CHGNet 0.3.0+D3(BJ) (machine-learned potential) run on HfSeO, nanosheet finished: softest optical mode frequency at q = 0 (negative if unstable) = 134.0 cm^-1
GGA-PBE run on WO3 (space group P4/nmm, #129), uniaxially strained by +3% along [110], zero transverse strain finished: softest optical mode frequency at q = 0 (negative if unstable) = -341.0 cm^-1
GGA-PBEsol run on MgInAlO4 (space group R3m, #160), uniaxial strain ε = +2% along [1-100] finished: softest optical mode frequency at q = 0 (negative if unstable) = 117.0 cm^-1
SevenNet-0 (machine-learned potential) run on Al4AsP3 (space group P-43m, #215) finished: softest optical mode frequency at q = 0 (negative if unstable) = 128.8 cm^-1
GGA-PBE run on w-BN (space group P63mc), +3% biaxial strain in the (0001) plane, other dimensions held finished: softest optical mode frequency at q = 0 (negative if unstable) = 469.2 cm^-1, mean high-frequency relative permittivity = 4.613; vs experimental value: unstrained BN (F-43m): electronic permittivity = 4.46
PET-OMat-S (machine-learned potential) run on Sn2SSe (space group Pmm2), -0.5% uniaxial strain along [010] finished: softest optical mode frequency at q = 0 (negative if unstable) = -74.51 cm^-1
revPBE run on In2SbP (space group P-4m2) finished: softest optical mode frequency at q = 0 (negative if unstable) = 49.90 cm^-1
MACE-MPA-0 (machine-learned potential) run on Ag3PO3 (space group R3c, #161) finished: softest optical mode frequency at q = 0 (negative if unstable) = 38.63 cm^-1
GGA-PBE run on Hg2SeTe (space group R3m, #160) finished: softest optical mode frequency at q = 0 (negative if unstable) = 20.75 cm^-1
SevenNet-l3i5 (machine-learned potential) run on Sc2YAl3O9 (space group Cmmm, #65) finished: softest optical mode frequency at q = 0 (negative if unstable) = -285.8 cm^-1
SevenNet-0 (machine-learned potential) run on cubic SrSi2, +2.25% (001) biaxial strain, out-of-plane dimension fixed finished: softest optical mode frequency at q = 0 (negative if unstable) = 33.51 cm^-1
GGA-PBE run on Li2ZrMoO6 (space group R3, #146) finished: softest optical mode frequency at q = 0 (negative if unstable) = 146.0 cm^-1, mean high-frequency relative permittivity = 5.518, long-wavelength index of refraction (isotropic average) = 2.349, extraordinary minus ordinary refractive index = -0.015
GGA-PBEsol run on antifluorite Li2O, (001) plane strained biaxially by +3.6% finished: softest optical mode frequency at q = 0 (negative if unstable) = 390.6 cm^-1, mean high-frequency relative permittivity = 2.955, long-wavelength index of refraction (isotropic average) = 1.719, extraordinary minus ordinary refractive index = 0.006; vs experimental value: unstrained Li2O (Fm-3m): electronic permittivity = 2.68 (infrared reflectivity); unstrained Li2O (cubic, Fm-3m): refractive index = 1.644 (at 589 nm, 298 K)
EAM (force field) run on CoPt3Ni2Cu6 (space group Pmm2) finished: softest optical mode frequency at q = 0 (negative if unstable) = 44.94 cm^-1
PET-OMat-S (machine-learned potential) run on Hf5SiN8 (space group F-43m) finished: softest optical mode frequency at q = 0 (negative if unstable) = 45.21 cm^-1
SevenNet-l3i5 (machine-learned potential) run on La6ZnSnC2 (space group P4/mmm, #123) finished: softest optical mode frequency at q = 0 (negative if unstable) = -104.5 cm^-1